We ran DFT (PBEsol) on Cd5BeS3Se3 (P3m1) (remark: without LO-TO splitting) and found that its highest-frequency Γ mode without LO–TO splitting is 589 1/cm.
When ThLa intermetallic (Pm-3m) is calculated with r2SCAN meta-GGA (remark: without LO-TO splitting), the highest-frequency Γ mode without LO–TO splitting is 78 1/cm.
We ran DFT (PBEsol) on Hg2SeTe (P-4m2) (remark: without LO-TO splitting) and found that its highest-frequency Γ mode without LO–TO splitting is 150 1/cm.
We ran PET-OMat-S (machine-learned potential) on a 2D sheet of cadmium fluoride CdF2 (+3.2% uniaxial strain along a shortest lattice vector, other dimensions held) (remark: without LO-TO splitting) and found that its highest-frequency Γ mode without LO–TO splitting is 287 1/cm.
When AgCuAl2 intermetallic (Fm-3m) is calculated with PET-OMat-S (machine-learned potential) (remark: without LO-TO splitting), the highest-frequency Γ mode without LO–TO splitting is 222 1/cm.
We ran DFT (PBEsol) on the mercury zinc sulfide HgZn3S4 (Pm) (at 6 GPa) (remark: without LO-TO splitting) and found that its highest-frequency Γ mode without LO–TO splitting is 376 1/cm.
When γ-VH2 (Fm-3m) is calculated with DFT-LDA (remark: without LO-TO splitting), the highest-frequency Γ mode without LO–TO splitting is 1401 1/cm.
We ran DFT-LDA on the scandium indium nitride Sc3InN4 (Pm-3m) (on the lattice of Sc3TiN4) (remark: without LO-TO splitting) and found that its highest-frequency Γ mode without LO–TO splitting is 618 1/cm.
When SiGe (P-6m2) is calculated with Tersoff (force field) (remark: without LO-TO splitting), the highest-frequency Γ mode without LO–TO splitting is 502 1/cm. Experimentally, Si0.5Ge0.5 (diamond-type random alloy, Fd-3m) has a highest zone-centre phonon of 490 cm⁻¹ (film, 300 K, Raman scattering).
We ran PET-OMat-S (machine-learned potential) on B2 MgY (remark: without LO-TO splitting) and found that its highest-frequency Γ mode without LO–TO splitting is 220 1/cm.
We ran SevenNet-l3i5 (machine-learned potential) on rutile GeO2 (-0.8% uniaxial strain along [100]) (remark: without LO-TO splitting) and found that its highest-frequency Γ mode without LO–TO splitting is 797 1/cm. When unstrained GeO2 (rutile, P42/mnm) is measured, the highest zone-centre phonon is 870 cm⁻¹ (single crystal, nonpolarized backscattering Raman).
When tetragonal ZnF2 (-0.8% uniaxial strain along [100]) is calculated with DFT (PBEsol) (remark: without LO-TO splitting), the highest-frequency Γ mode without LO–TO splitting is 508 1/cm. Experiment gives unstrained ZnF2 (rutile, P42/mnm) a highest zone-centre phonon of 522 cm⁻¹ (single crystal, B2g, Raman).